Simulation summary

formula & symmetry & system & theory & remark & result & lab value \\
\hline
Au$_{4}$MgBa$_{2}$Ge$_{3}$ & P-4m2 & neutral $\mathrm{Mg_{Au}}$ (site 3 of 3), 30-site supercell & HSE06 & - & near-Fermi-level density of states (DOS, window half-width ≈ 0.4 eV) 0.374 states/eV per atom & - \\
Mo$_{2}$V$_{5}$Nb & I4/mmm & neutral $\mathrm{Vac_{V}}$ (next to 8 V), 32-site supercell & r2SCAN+SOC & - & near-Fermi-level density of states (DOS, window half-width ≈ 0.4 eV) 1.238 states/eV per atom & - \\
orthorhombic SnPd$_{2}$ & - & $\mathrm{Mg_{Sn}}$, 1 of 8 replaced & HSE06 & - & ΔE$_{sub}$ -0.43 eV & - \\
SbS$_{2}$ & - & $\mathrm{Te_{S}}$ (next to 1 Sb) in a sheet, 1 of 20 replaced & HSE03 & doubtful: the cells may differ in a second way, such as a distortion that only some of them made, so their differences needn't come from the stated change & theoretical largest spacing between adjacent energy levels near the Fermi level 1.944 eV; theoretical occupied-unoccupied gap 1.944 eV & - \\
Zr4AuGe & P4/mcc & (101) surface, 8.4 Å film & LDA & - & WF 3.42 eV & - \\
IrSF & R3m & $\mathrm{I_{S}}$, 1 of 16 replaced & r2SCAN+rVV10 & - & theoretical largest spacing between adjacent energy levels near the Fermi level 0.967 eV; theoretical occupied-unoccupied gap 0.000 eV & - \\
Al$_{2}$Fe$_{3}$Si & P-3m1 & $\mathrm{Ru_{Fe}}$ (8-fold site), 1 of 27 replaced & OFR2 & - & near-Fermi-level density of states (DOS, window half-width ≈ 0.4 eV) 0.861 states/eV per atom; spin polarization ratio near the Fermi energy -37.91 %; total magnetization of the cell 8.339 μ_B; maximum atom-resolved spin moment 0.504 μ_B & - \\
Li3CeSb2 & P-3m1 & (10-10) surface, 7.9 Å film & PBEsol & - & mean distance to the closest neighbouring atom 2.781 Å; slab thickness between the outermost nuclei 7.011 Å; shortest interatomic distance 2.678 Å & - \\
InMg$_{7}$ & P-6m2 & - & LDA & - & near-Fermi-level density of states (DOS, window half-width ≈ 0.4 eV) 0.375 states/eV per atom & - \\
SnO2 & Fd-3m & (001) surface, 6.7 Å film & LDA & - & valence band maximum below the vacuum level 6.48 eV & SnO2 (rutile, P42/mnm): ionisation energy = 8.5 eV \\
Cu$_{2}$USi$_{2}$ & I4/mmm & - & rVV10 & - & near-Fermi-level density of states (DOS, window half-width ≈ 0.4 eV) 1.089 states/eV per atom; spin polarization ratio near the Fermi energy 67.47 %; maximum atom-resolved spin moment 2.096 μ_B & ordered moment = 2 μB (for U, neutron powder diffraction) \\
LaSeO$_{3}$F & P-1 & (0 1 0) face, slab thickness = 13.4 Å & HSE06 & - & theoretical E$_{g}$^dir 5.683 eV & - \\
Pt$_{7}$Co & Fm-3m & - & r2SCAN & doubtful & near-Fermi-level density of states (DOS, window half-width ≈ 0.4 eV) 0.969 states/eV per atom; spin polarization ratio near the Fermi energy -15.40 % & - \\
Ni$_{2}$Co$_{2}$Fe & I4mm & (1 1 0) face, slab thickness = 3.5 Å & r2SCAN & - & near-Fermi-level density of states (DOS, window half-width ≈ 0.2 eV) 0.884 states/eV per atom; spin polarization ratio near the Fermi energy -68.01 %; maximum atom-resolved spin moment 3.277 μ_B & - \\
Pd$_{3}$Ti$_{2}$ & C2/m & $\mathrm{In_{Ti}}$, 1 of 12 replaced & HSE06 & doubtful: it includes the strain energy of another functional's geometry & ΔE$_{sub}$ -0.24 eV & - \\
MnPbNa$_{2}$Cl$_{6}$ & R3 & $\mathrm{Cr_{Mn}}$, 1 of 4 replaced & DD-RSH-CAM & - & total magnetization of the cell 19 μ_B; maximum atom-resolved spin moment 4.678 μ_B & - \\
Ti$_{4}$C$_{2}$SbP & P-6m2 & $\mathrm{Sn_{Sb}}$, 1 of 4 replaced & vdW-DF3-opt1 & - & near-Fermi-level density of states (DOS, window half-width ≈ 0.4 eV) 0.470 states/eV per atom & - \\
UNI & P4/nmm & two-dimensional (2D) nanosheet, 2-layer & HSE06+D3(BJ) & doubtful & electron affinity (EA) 3.80 eV & - \\
Ga$_{2}$InTe$_{3}$ & - & neutral $\mathrm{V_{Te}}$ (site 2 of 6) in a sheet, 36 atoms per supercell, pure elements as reference & r2SCAN-L & doubtful: it includes the strain energy of another functional's geometry & E$_{f}$ 2.26 eV & - \\
Cu$_{2}$Ca$_{2}$PAs & P-6m2 & neutral $\mathrm{V_{P}}$, 24-site supercell & r2SCAN & - & average outward displacement of the defect's nearest neighbors 0.154 Å; largest host-atom relaxation distance 0.154 Å & - \\
AgHf & P4/nmm & (0 0 1) face, slab thickness = 19.6 Å & r2SCAN & - & theoretical E$_{g}$ 0.00 eV & - \\
Mn3WO6 & R3 & neutral Mn vacancy (site 1 of 3), 40-atom cell & GW (G0W0 from r2SCAN) & - & theoretical largest spacing between adjacent energy levels near the Fermi level 2.514 eV; theoretical occupied-unoccupied gap 2.514 eV & - \\
ZrP$_{2}$S$_{6}$ & P4$_{2}$/m & $\mathrm{C_{P}}$, 1 of 8 replaced & r2SCAN & - & ΔE$_{sub}$ 2.82 eV & - \\
AlNiCoNb & F-43m & (1 1 0) face, slab thickness = 6.3 Å & r2SCAN & - & near-Fermi-level density of states (DOS, window half-width ≈ 0.2 eV) 0.676 states/eV per atom; spin polarization ratio near the Fermi energy -1.90 %; maximum atom-resolved spin moment 1.196 μ_B & - \\